DFT results

| crystal | space group | system | functional | volume [Å³ per atom] | lab value |
|---|---|---|---|---|---|
| monoclinic SiO₂ | #9 | -2.4% strain applied along the [010] axis | DFT-PBEsol | 15.1 | unstrained SiO2 (Cc): volume = 14.74 Å³/atom (diffraction) |
| trigonal LaMn₂SbBi | #156 | - | DFT (LDA) | 24.4 | - |
| monoclinic ordered Ge₀.₃₁₂₅Si₀.₆₈₇₅ | #6 | under biaxial strain of -0.5% in the (001) plane | DFT-r2SCAN | 20.7 | - |
| LaYTa2S8 | Cm | - | r2SCAN+rVV10 | 23.2 | - |
| cubic ordered In₀.₇₅Ga₀.₂₅P | #215 | - | DFT-PBEsol | 24.0 | - |
| hexagonal TaWN₂ | #187 | - | DFT-PBEsol | 10.4 | - |
| rhombohedral Li₂Mn₃GaO₈ | #166 | pressure: 16 GPa | SevenNet-l3i5 (machine-learned potential) | 9.4 | - |
| Tm3Mn8In | P63/mmc | - | DFT-PBE | 16.7 | - |